Y4P4TeSe3 in Cm, No. 8; PET-MAD-S 1.6 (machine-learned potential); formation energy: -1.55 eV per atom
AgAlSe2 (silver aluminium diselenide) in R-3m, No. 166, (11-20) surface plane, 5.6 Å film; DFT-r2SCAN; surface energy: 0.44 J/m²
IrCuAl2 in Cmme, No. 67, neutral Ir monovacancy (V_Ir), 32-atom cell; HSEsol+SOC; density of states within about 0.4 eV of the Fermi level: 0.158 states/eV per atom
GaAl5P6 in R3; DFT (LDA); calculated widest gap near the Fermi level: 1.706 eV; calculated gap between filled and empty levels: 1.706 eV
GeTe (germanium(II) telluride) in P212121, No. 19, isolated sheet, 1 layer; rev-vdW-DF2; mean distance to the nearest neighbour: 2.645 Å; height between the outermost atoms: 3.483 Å; lattice constant a: 4.701 Å; lattice constant b: 8.667 Å
(001)-oriented Zr3Se4 surface in C2/m, No. 12, 11.8 Å film; DFT-r2SCAN; mean distance to the nearest neighbour: 2.614 Å; distance between the film's outermost nuclei: 11.10 Å; shortest distance between two atoms: 2.519 Å
LuO2 in C2/m, No. 12, substitutional Ca impurity at the Lu site (Ca_Lu), 1 in 8; DFT-r2SCAN; lattice constant a: 6.732 Å; lattice constant b: 3.585 Å; lattice constant c: 6.136 Å; mean distance from the doped site to its 7 nearest neighbours: 2.376 Å; change in volume per atom: 1.468 %
CsB3H3 in Fm-3m, No. 225, neutral B monovacancy (V_B), 28-atom cell; DD-r²SCANH (remark: doubtful); calculated widest gap near the Fermi level: 3.263 eV
CuAuSn in F-43m, No. 216; WC; density of states within about 0.4 eV of the Fermi level: 0.344 states/eV per atom
Ba5Sn2Bi in I4/mcm, neutral Bi vacancy, 32-atom cell; DFT (LDA); density of states within about 0.4 eV of the Fermi level: 0.613 states/eV per atom
CaC2N2S2 in P-1, No. 2, substitutional In impurity at the Ca site (In_Ca), 1 in 6; r²SCAN+rVV10 (remark: doubtful: the cell isn't fully relaxed); net spin moment of the cell: 1 μB; largest spin moment on one atom: 0.311 μB
PtHg4Cu3 in Pmmm, No. 47; DFT-HSE06; calculated band gap: 0.00 eV
PdPt5Ge3 in Amm2, No. 38; PET-OMat-S (machine-learned potential); shear modulus (Hill average): 25.42 GPa; Young's modulus (Hill average): 72.67 GPa; highest zone-centre vibration of the computed cell: 239.8 cm⁻¹; Poisson's ratio (Hill average): 0.429; longitudinal speed of sound in a polycrystal: 3.684 km/s; transverse speed of sound in a polycrystal: 1.297 km/s
(110)-oriented VIr2Zn surface in P4/mmm, No. 123, 3.9 Å film; DFT-r2SCAN; mean distance to the nearest neighbour: 2.543 Å; distance between the film's outermost nuclei: 2.077 Å; shortest distance between two atoms: 2.477 Å
Co25Pb2 in I4/mmm, No. 139, middle pair; DFT-HSE06 (remark: doubtful: it includes the strain energy of another functional's geometry); interaction energy of the pair (negative for attraction): -0.742 eV
(110)-oriented Ta5Mo4 surface in I4/mmm, No. 139, 6.8 Å film; r²SCAN+SOC; density of states within about 0.2 eV of the Fermi level: 0.873 states/eV per atom
BaSr3La4N4Se4 in P1; DFT-PBEsol; formation energy: -1.60 eV per atom
(101)-oriented Y5Sc4Rh4 surface in I4/m, No. 87, 7.8 Å film; PET-MAD-S 1.6 (machine-learned potential); surface energy: 1.12 J/m²
CoAg3Ti2Al2 in C222, No. 21; DFT-PBEsol; reflectance at 589 nm: 52.23 %; refractive index at 589 nm: 3.136; extinction coefficient at 589 nm: 3.025; refractive index at 193 nm: 1.332; extinction coefficient at 193 nm: 2.198
TiRu2Ni2Al3 in Amm2, No. 38; DFT-HSE06; formation energy: -0.84 eV per atom
CaTlSbCl6 in P312; DFT-r2SCAN (remark: doubtful); electron effective mass: 1.22 electron masses
Mg3Ag4Al in R-3m, No. 166, neutral Ag monovacancy (V_Ag) (next to 6 Ag, 1 Al and 7 Mg), 32-atom cell, from the pure elements; DFT-HSE06 (remark: doubtful: it includes the strain energy of another functional's geometry); formation energy: 0.70 eV
ZrTaC2 in P4/nmm, (100) surface, 6.4 Å film; DFT-r2SCAN (remark: doubtful); density of states within about 0.2 eV of the Fermi level: 0.493 states/eV per atom
TaSe2 (tantalum(IV) selenide) in P-6m2, No. 187, isolated sheet, 1 layer; HSE06+D3(BJ); work function: 5.57 eV; vs lab value: TaSe2 (P63/mmc): work function 5.5 eV (film, 4 layers, in-situ ultraviolet photoemission)